{"formula": "Ba3FeWMoO9", "sg": "P4mm", "xc": "r²SCAN", "average volume per atom [Å3/atom]": 13.5}
{"formula": "columbite-type MgV2O6", "sg": "Pbcn", "xc": "HSE", "average volume per atom [Å3/atom]": 10.0, "measured": "MgV2O6 (C2/m): volume = 11.28 Å³/atom (diffraction)"}
{"formula": "NbMoCN", "sg": "Pmm2", "xc": "r²SCAN", "average volume per atom [Å3/atom]": 10.6}
{"formula": "Tm19S24", "sg": "C2/m", "xc": "r²SCAN", "average volume per atom [Å3/atom]": 22.2}
{"formula": "BaNd2PdO5", "sg": "P4/mbm", "xc": "r²SCAN", "average volume per atom [Å3/atom]": 15.0, "measured": "volume = 14.88 Å³/atom (diffraction)"}
{"formula": "Ca3N", "sg": "P-3m1", "xc": "GGA-PBEsol", "average volume per atom [Å3/atom]": 26.9}
{"formula": "Ca10Sc2N7", "sg": "P-3m1", "xc": "GGA-PBEsol", "average volume per atom [Å3/atom]": 19.9}
{"formula": "γ-TeO2", "sg": "P212121", "xc": "r²SCAN", "average volume per atom [Å3/atom]": 15.8, "measured": "volume = 15.23 Å³/atom (diffraction)"}